Computed values

A film, in (311) orientation, of Au (film thickness ~9 Å) was studied in PBEsol, where its lattice parameter along the a axis equals 2.885 Å, its unit cell dimension b equals 9.570 Å, its mean nearest-neighbor separation equals 2.800 Å and its height difference Δz between the highest and lowest atoms equals 7.089 Å.
The point defect As<sub>Bi</sub> (site 1 of 2) in rhombohedral Bi<sub>3</sub>Se<sub>4</sub> (R-3m, No. 166) (on 1 of 12 sublattice sites) was studied in PBE+D3(BJ), where its lattice parameter along the a axis equals 4.285 Å, its c lattice constant equals 36.74 Å, its average of the 6 shortest interatomic distances from the doping site equals 2.783 Å and its relative change in volume per atom equals -1.994 %.
The point defect Sn<sub>Zr</sub> in rhombohedral Zr<sub>3</sub>N<sub>2</sub> (R-3c, No. 167) (8.33% Sn-doped) was studied in PBE, where its lattice parameter along the a axis equals 5.713 Å, its c lattice constant equals 15.79 Å, its average of the 4 shortest interatomic distances from the doping site equals 2.631 Å and its relative change in volume per atom equals 1.953 %.
Within rev-vdW-DF2, the point defect As<sub>Se</sub> in Janus SnSSe (P3m1, No. 156) (11.1% As-doped) is found to have a lattice parameter along the a axis of 3.781 Å, a c lattice constant of 5.889 Å, an average of the 3 shortest interatomic distances from the doping site of 2.729 Å and a relative change in volume per atom of -1.342 %.
Within PBE, tetragonal CeSiO<sub>4</sub> (I4<sub>1</sub>/amd, No. 141) is found to have a lattice parameter along the a axis of 7.054 Å, a c lattice constant of 6.277 Å, a mass per unit volume of 4.937 g/cm3, a mean nearest-neighbor separation of 1.761 Å and an average distance from Si to its 4 nearest neighbors of 1.649 Å. In experiments on it, a = 6.944, c = 6.199 Å (295 K, synchrotron powder XRD).
Within r2SCAN, monoclinic ordered Ta<sub>0.75</sub>Nb<sub>0.25</sub>C (C2/m, No. 12) is found to have a lattice parameter along the a axis of 10.48 Å, a unit cell dimension b of 3.161 Å, a c lattice constant of 5.480 Å, a mass per unit volume of 12.70 g/cm3, a mean nearest-neighbor separation of 2.231 Å and an angle between the a and c axes of the conventional cell of 100.1 degrees.
Sb substituting for Ge in β-Ge3N4 (P63/m) (1 in 12) was studied in PBE, where its lattice parameter along the a axis equals 8.232 Å, its c lattice constant equals 3.163 Å, its average of the 4 shortest interatomic distances from the doping site equals 2.052 Å and its relative change in volume per atom equals 3.527 %.